W3Cr3B (space group #227) by PBE => cell volume per atom 12.9 Å3/atom
LaScBr4Cl2 (space group Pm), -0.75% uniaxial strain along [001] by r2SCAN (remark: doubtful: the cell may not be fully relaxed) => cell volume per atom 31.0 Å3/atom
HfSiC2 (space group #115) by PBE => cell volume per atom 13.3 Å3/atom
berthierite (FeSb2S4), (001) in-plane biaxial strain of +2.4% by PBEsol => cell volume per atom 19.3 Å3/atom [experimental value: unstrained FeSb2S4 (Pnma): volume 21.77 Å³/atom (diffraction)]
MgS (magnesium sulphide) (space group #186), (11-20) in-plane biaxial strain of -2.25% by PBEsol => cell volume per atom 22.1 Å3/atom [experimental value: unstrained MgS (Fm-3m): volume 17.61 Å³/atom (diffraction)]
Sc2InN3 (space group #139) by SevenNet-l3i5 (machine-learned potential) => cell volume per atom 12.0 Å3/atom
ordered Hf0.5Ti0.5GeSi (space group #5), (001) in-plane biaxial strain of +2.4% by PBEsol => cell volume per atom 16.2 Å3/atom
Co2TiWO8 (space group #38) by PET-OMat-S (machine-learned potential) (remark: not the ground state) => cell volume per atom 13.0 Å3/atom
Pb2GaSbO6 (space group #123) by r2SCAN => cell volume per atom 12.5 Å3/atom
Ge2ZrTiO6 (space group P4mm) by LDA => cell volume per atom 12.5 Å3/atom
ordered AlP0.875As0.125 (space group #160) by PBE => cell volume per atom 21.2 Å3/atom
PtPdCd2 (space group #12) by PBE => cell volume per atom 17.8 Å3/atom
α-Sn (space group Fd-3m), at 6 GPa by PET-OMAD-S (machine-learned potential) => cell volume per atom 31.1 Å3/atom [experimental value: Sn (Fd-3m) at ambient pressure: volume 34.19 Å³/atom (diffraction)]
ordered Sn0.25Si0.75 (space group #156), +1.2% strain applied along the [1-100] axis by GFN1-xTB (tight binding) => cell volume per atom 24.3 Å3/atom
MgCr6Al2GaAs3 (space group P-6m2), -1% biaxial strain in the (0001) plane by PET-OMAD-S (machine-learned potential) => cell volume per atom 13.5 Å3/atom
antiperovskite Ti3AlN, (001) in-plane biaxial strain of +0.75% by r2SCAN => cell volume per atom 14.0 Å3/atom
ordered Ga0.8Al0.2As (space group #44), +0.75% strain applied along the [010] axis by PBEsol => cell volume per atom 23.1 Å3/atom
InGa2As3 (space group #44), +3% strain applied along the [001] axis by GFN1-xTB (tight binding) => cell volume per atom 24.6 Å3/atom
GeZr2SiO8 (space group Imm2) by rigid-ion Morse (force field) => cell volume per atom 10.8 Å3/atom
rock-salt ZrC (space group Fm-3m) by PBEsol => cell volume per atom 12.8 Å3/atom [experimental value: volume 12.98 Å³/atom (298 K, diffraction)]
Ti3Ni3GeSi2 (space group #174) by MACE-MPA-0 (machine-learned potential) => cell volume per atom 13.4 Å3/atom
Sr2PtTeO6 (space group #12) by PBEsol => cell volume per atom 15.9 Å3/atom
SnO2 (stannic oxide) (space group #137) by rigid-ion Morse (force field) => cell volume per atom 11.8 Å3/atom [experimental value: SnO2 (P42/mnm): volume 11.91 Å³/atom (diffraction)]
BaZrO3 (BZO) (space group #140) by PBEsol => cell volume per atom 14.6 Å3/atom [experimental value: BaZrO3 (Pm-3m): volume 14.73 Å³/atom (diffraction)]